Simulation summary

Calculations on Cu2WS4 (copper tungsten sulfide) (space group P-42m, tetragonal) (+1.5% equibiaxial strain in (001)) with PET-OMAD-S+D3(BJ) (machine-learned potential) yield a V/N of 20 Å3/atom.

With PBEsol+SOC, we obtain for ordered W0.5Mo0.5N (space group P-3m1, trigonal) a DOS within ~0.2 eV of E_F of 0.437 states/eV per atom and a ⟨v_F⟩ of 7.228 10⁵ m/s.

With PET-OMat-S (machine-learned potential), we obtain for HfO2 (hafnia) (space group P4_2/nmc, tetragonal) (P = 8 GPa) a V/N of 11 Å3/atom. As measured, HfO2 (P21/c) at ambient pressure has a volume of 11.53 Å³/atom (diffraction).

With GGA-PBE, we obtain for AuLaSb2 (space group P4/nmm, tetragonal) a DOS within ~0.2 eV of E_F of 0.297 states/eV per atom.

With GGA-PBEsol, we obtain for a two-dimensional crystal of Zr2As2ClBr (remark: doubtful) an electron affinity (EA) of 4.0 eV.

Calculations on Cr2Sm3P3 (space group Cmcm, orthorhombic) with GGA-PBE yield an E_form of -0.9 eV atom⁻¹.

Calculations on P3-type sodium cobalt oxide with GGA-PBE yield an E_form of -1.3 eV atom⁻¹.

Calculations on ordered LiCl0.5I0.5 (space group R-3m, rhombohedral) (-1.2% equibiaxial strain in (10-10)) with GW (G0W0@PBE) yield a computed minimum direct energy gap of 5.212 eV.

With revTPSS, we obtain for SrCaPb2O6 (space group P4/mmm) (remark: doubtful) a DOS within ~0.2 eV of E_F of 0.072 states/eV per atom.

Calculations on CuO2 (copper peroxide) (space group Fd-3m, cubic) (+2% equibiaxial strain in (001)) with GGA-PBE yield a crystallographic density D_x of 4.424 g/cc, a ⟨d_NN⟩ of 1.913 Å, a smallest first-neighbour distance of copper of 1.913 Å, a longest Cu–neighbour distance in the first coordination sphere of 1.969 Å and a lattice strain Δd/d_0 of the (001) planes of -2.744 %.

Calculations on cryolite-type ScNa3Cl6 with GGA-PBE yield a smallest first-neighbour distance of chlorine of 2.489 Å and a longest Cl–neighbour distance in the first coordination sphere of 3.070 Å.

With GGA-PBEsol, we obtain for antifluorite Mg2Sn (space group Fm-3m) a DOS within ~0.2 eV of E_F of 0.080 states/eV per atom.

Calculations on Ru5Si3 (space group Pbam, orthorhombic) with PET-OMat-S (machine-learned potential) yield a V/N of 13 Å3/atom.

With GGA-PBE, we obtain for Sn3GeSi2N8 (space group Pm, monoclinic) (uniaxial strain ∥ [001]: +2%, transverse dimensions constant) a strain energy of 3.473 meV/atom and a longitudinal stress in uniaxial tension (+) or compression (−) of 4.225 GPa.

With GW (G0W0@PBE), we obtain for InAlPAs (space group P3m1) (+3% uniaxial strain along [11-20]) a computed minimum direct energy gap of 0.955 eV.

Calculations on KAuTe5 (space group Ibam) with r2SCAN+D3(BJ) yield a computed minimum direct energy gap of 0.716 eV.

Calculations on AlCuAg (space group C2/m, monoclinic) with PET-OMAD-S (machine-learned potential) yield a bulk modulus B of 117 GPa.

Calculations on ScVSi2 (space group Pmn21) with PET-OMat-S (machine-learned potential) yield a lowest ω_opt(Γ) (< 0 if imaginary) of 157.1 1/cm.

Calculations on rocksalt lead selenide (space group Fm-3m, cubic) (-1% equibiaxial strain in (111)) with GGA-PBE (remark: without LO-TO splitting) yield a highest Γ-point phonon frequency of 41 1/cm. When unstrained PbSe (Fm-3m) is measured, the zone-centre TO phonon is 5.4 meV (far-infrared reflection).

With r2SCAN+D3(BJ), we obtain for TaF5 (tantalum pentafluoride) (space group I4/m, tetragonal) a lowest ω_opt(Γ) (< 0 if imaginary) of -95.23 1/cm, a mean high-frequency relative permittivity of 2.331, a n_∞ (orientational average) of 1.527 and a Δn (n_e − n_o) of -0.023.

Calculations on HfSe2 (space group P21/c) (+2% biaxial strain in the (100) plane) with HSE06@PBE yield a computed E_gap of 1.3 eV. In experiments on unstrained HfSe2 (1T), the band gap is 1.1 eV (indirect).

With GGA-PBE, we obtain for Nb2TaV3C6 (space group P-6, hexagonal) (shear strain of +3.6% between the [11-20] and [1-100] directions) a DOS within ~0.4 eV of E_F of 0.531 states/eV per atom, a strain energy of 2.975 meV/atom and a tangential stress of 2.350 GPa.

With PET-MAD-S 1.6 (machine-learned potential), we obtain for MoTiN (space group I4_1md, tetragonal) (+1.2% strain applied along the [100] axis) a strain energy of 1.734 meV/atom and a longitudinal stress in uniaxial tension (+) or compression (−) of 3.917 GPa.

Calculations on GaIn3Te2Se2 (space group Cm, monoclinic) with PBE+D3(BJ) (remark: doubtful: the gap is so narrow that the bands may be inverted) yield a m_e* of 0.08 m₀.